cotunnite-type Cl2Sr by HSE06 hybrid DFT -> computed smallest direct gap 6.73 eV [measured: Cl2Sr (Fm-3m): band gap = 7.5 eV (Cl K and L2)]
β-CoHO2 by HSE06 hybrid DFT -> computed smallest direct gap 4.22 eV
KNaO (space group P4/nmm, #129) by HSE06+D3 -> computed smallest direct gap 4.43 eV, calculated density 2.86 g/cc, formation energy ΔE_cp relative to the most competing phases -19 meV/atom
ClRhTe (space group P-3m1, #164) by r²SCAN+rVV10 -> computed smallest direct gap 1.49 eV [measured: ClRhTe (Cm): band gap = 0.7 eV (295 K, transmission EELS onset)]
BaNaP (space group P-62m, #189) by HSE06 hybrid DFT -> computed smallest direct gap 1.55 eV
HfLi2O3 (space group C2/m, #12) by HSE06 hybrid DFT -> computed smallest direct gap 6.33 eV
F14Sr4Zn3 (space group P-62m, #189) by r2SCAN meta-GGA -> computed smallest direct gap 5.68 eV
SnICl (space group P4/nmm) by HSE06 hybrid DFT -> computed smallest direct gap 2.93 eV